Calculated properties

We ran AM05 on tetragonal TiMoRu2 (P4/mmm) (remark: doubtful: it includes the strain energy of another functional's geometry) and found that its formation energy is -0.24 eV per atom. When HfTa2C3 (Immm) (-1% biaxial strain in the (001) plane) is calculated with PET-OMAD-S (machine-learned potential), the volume per atom is 11.2 Å^3/atom. We ran optB88-vdW on rhombohedral Zn7S4Se3 (R3m) ((0001) in-plane biaxial strain of +1.2%) and found that its strain energy is 2.713 meV per atom and its ⟨σ∥⟩ (tension positive) is 1.508 GPa. We ran PET-OMat-S (machine-learned potential) on HfWN2 (P-3m1) and found that its formation energy is -0.80 eV per atom. When B1 YS (at a pressure of 1 GPa) is calculated with GGA-PBEsol, the cell parameter a is 5.441 Å, the mass density is 4.989 g cm⁻³, the average nearest-neighbor distance is 2.720 Å, the shortest S nearest-neighbour distance is 2.720 Å, the longest S bond length in the first coordination shell is 2.720 Å and the volumetric strain is -0.932 %. Measurements on YS (Fm-3m) at ambient pressure find a = 5.466 Å. Measurements on YS (cubic, Fm-3m) at ambient pressure find a density of 4.92 g/cm³. When rhombohedral InGaAsSb (R3m) ((0001) in-plane biaxial strain of +2.4%) is calculated with GGA-PBE, the perpendicular strain ε⊥ along the (0001) normal is -1.281 %. When Ba3Ti2SnO9 (Amm2) is calculated with MACE-MPA-0 (machine-learned potential), the volume per atom is 13.6 Å^3/atom. We ran r²SCAN on orthorhombic GeZrTi2O8 (Cmm2) (remark: doubtful: it includes the strain energy of another functional's geometry) and found that its formation energy is -3.03 eV per atom. We ran SevenNet-l3i5 (machine-learned potential) on monoclinic MgCd2Cu2HgO6 (Cm) (remark: without LO-TO splitting) and found that its highest Γ-point phonon frequency is 484 cm^-1. When Co3Au3O8 (R32) is calculated with GGA-PBEsol, the formation energy is -0.41 eV per atom. We ran HSE on a sheet of W2S3Se (-0.5% uniaxial strain in its plane, at right angles to a shortest lattice vector) (remark: doubtful) and found that its electron affinity χ is 3.22 eV. We ran HSE on tetragonal Cu2CdSnTe4 (I-42m) (at a pressure of 1.5 GPa) and found that its calculated smallest direct gap is 0.694 eV. When rhombohedral Li2AsBiO6 (R3) is calculated with AM05, the formation energy is -1.30 eV per atom. We ran r²SCAN+D3(BJ) on tetragonal LiAgIn2Te4 (I-4) and found that its conduction-band effective mass is 0.15 mₑ. We ran PBE+D3(BJ) on monoclinic Mo4SSe7 (Pm) ((001) in-plane biaxial strain of -3%) (remark: doubtful) and found that its hole effective mass mh* harmonically averaged over directions is 1.246 mₑ. We ran optB88-vdW on orthorhombic TiMoSi2 (Pmc2_1) and found that its volume per atom is 14.6 Å^3/atom. When tetragonal Sn2AlTaO6 (P4/mmm) is calculated with GGA-PBEsol, the cell parameter a is 3.923 Å, the length of lattice vector c is 7.773 Å, the mass density is 7.513 g cm⁻³ and the average nearest-neighbor distance is 2.062 Å. When monoclinic Ni3Sn3Sb (Cm) is calculated with PET-OMat-S (machine-learned potential), the formation energy is -0.23 eV per atom. When SnGeO4 (Cmmm) (+0.75% biaxial strain in the (001) plane) is calculated with rigid-ion Morse (force field), the strain energy is 1.743 meV per atom and the ⟨σ∥⟩ (tension positive) is 3.459 GPa. When ScIn2GaO6 (R3) is calculated with vdW-DF-cx, the calculated smallest direct gap is 2.205 eV. When rhombohedral Sr3LaCoO6 (R-3c) is calculated with PBE+U, the cell parameter a is 9.815 Å and the length of lattice vector c is 11.65 Å. When tetragonal MgZnO2 (I4_1/amd) (ε_[100] = -0.5%, uniaxial) is calculated with GGA-PBEsol (remark: without LO-TO splitting), the highest Γ-point phonon frequency is 490 cm^-1. When Cu6SnPb (Pmm2) is calculated with GGA-PBEsol, the formation energy is 0.08 eV per atom. We ran PET-OMat-S+D3(BJ) (machine-learned potential) on rhombohedral Au4InBi (R3) ((0001) in-plane biaxial strain of -3%) and found that its strain energy is 15.61 meV per atom and its ⟨σ∥⟩ (tension positive) is -4.259 GPa.